{"formula": "ScZn2LiO4", "sg": "I-42m, no. 121", "xc": "r²SCAN+D3(BJ)", "effective mass of electrons [m0]": 0.41}
{"formula": "Mg2MnI6", "sg": "C2/m", "case": "on the lattice of Mg2CaI6", "xc": "rVV10", "highest spin magnetic moment among all atomic sites [Bohr magnetons]": 4.551}
{"formula": "Cu2PtZr", "sg": "P4/mmm, no. 123", "xc": "DFT-PBEsol", "remark": "doubtful", "mean Fermi speed [10⁵ m/s]": 2.694}
{"formula": "NbMo2", "sg": "Fd-3m", "xc": "DFT (LDA)", "cell volume per atom [Å³/atom]": 17}
{"formula": "B3 BeS", "xc": "DFT-PBEsol", "ΔHf [eV atom⁻¹]": -1.1, "measured": "formation enthalpy = -230 kJ/mol"}
{"formula": "Ga2Ru2YC", "sg": "P4/mmm, no. 123", "xc": "hybrid DFT (HSE06)", "calculated bandgap energy [eV]": 0.0}
{"formula": "ordered Cd0.6Mg0.4S0.2Se0.8", "sg": "R3m, no. 160", "xc": "hybrid DFT (HSE06)", "calculated lowest direct bandgap [eV]": 1.970, "harmonic mean of the directional hole effective masses [m0]": 0.438}
{"formula": "C15 Co2Nb", "case": "(001) in-plane biaxial strain of +1%", "xc": "hybrid DFT (HSE06)", "remark": "without LO-TO splitting", "maximum zone-center phonon frequency (no LO-TO splitting) [cm^-1]": 379}
{"formula": "GaAl2B2N5", "sg": "Imm2", "xc": "TASK", "effective mass of electrons [m0]": 0.40}
{"formula": "Mg2Zn3SSe4", "sg": "R3m", "xc": "PBE0", "cell volume per atom [Å³/atom]": 24}
{"formula": "InGa2P3", "sg": "P3m1", "case": "+1.6% biaxial strain in the (0001) plane, other dimensions held", "xc": "GFN1-xTB (tight binding)", "ΔE vs. the undeformed cell [meV/atom]": 5.972, "average in-plane stress (tensile positive) [GPa]": 2.461}
{"formula": "AlB7N8", "sg": "P3m1", "case": "+0.5% biaxial strain in the (0001) plane", "xc": "RS-DDH", "calculated lowest direct bandgap [eV]": 6.623}
{"formula": "ordered PbSi0.5Ge2.5", "sg": "Cm, no. 8", "xc": "DFT-PBEsol", "cell volume per atom [Å³/atom]": 26}
{"formula": "CdHg2SeTe2", "sg": "Imm2, no. 44", "case": "3 GPa", "xc": "rev-vdW-DF2", "remark": "without LO-TO splitting", "maximum zone-center phonon frequency (no LO-TO splitting) [cm^-1]": 187}
{"formula": "AlRhZrSr", "sg": "F-43m, no. 216", "xc": "hybrid DFT (HSE06)", "cell volume per atom [Å³/atom]": 20}
{"formula": "PdIrGeSi", "sg": "Pmn21, no. 31", "xc": "PET-OMat-S (machine-learned potential)", "ΔHf [eV atom⁻¹]": -0.5}
{"formula": "Zn2Ag2MgSr", "sg": "P-3m1, no. 164", "xc": "hybrid DFT (HSE06)", "cell volume per atom [Å³/atom]": 22}
{"formula": "CuAg2Mo2", "sg": "I4mm, no. 107", "case": "4 GPa", "xc": "PET-OMat-S (machine-learned potential)", "cell volume per atom [Å³/atom]": 15}
{"formula": "R-phase FeBiO3", "case": "(0001) in-plane biaxial strain of -2%", "xc": "DFT-PBEsol", "cell volume per atom [Å³/atom]": 12, "measured": "unstrained FeBiO3 (R3c): volume = 12.46 Å³/atom (298 K, diffraction)"}
{"formula": "MgCaSbH", "sg": "P4/nmm, no. 129", "xc": "LDA (VWN)", "remark": "doubtful: the gap is so narrow that the bands may be inverted", "harmonic mean of the directional hole effective masses [m0]": 0.435}
{"formula": "SrAsH", "sg": "R3m", "xc": "DFT-PBEsol", "static dielectric constant ε0": 14}
{"formula": "ordered In0.5Ga0.5S0.5Te0.5", "sg": "Pm, no. 6", "case": "(001) in-plane biaxial strain of -2%", "xc": "DFT (LDA)", "ΔE vs. the undeformed cell [meV/atom]": 3.377, "average in-plane stress (tensile positive) [GPa]": -1.115}
{"formula": "Ce2N2Se", "sg": "P-3m1, no. 164", "case": "(0001) in-plane biaxial strain of -1%", "xc": "DFT (r2SCAN)", "ΔE vs. the undeformed cell [meV/atom]": 2.617, "average in-plane stress (tensile positive) [GPa]": -2.294}
{"formula": "LaIr2B2C", "sg": "I4/mmm", "xc": "DFT (r2SCAN)", "length of lattice vector a [Å]": 3.876, "c [Å]": 10.48, "volumetric mass density [g/cm³]": 11.74, "nearest-neighbor distance averaged over all atoms [Å]": 1.959}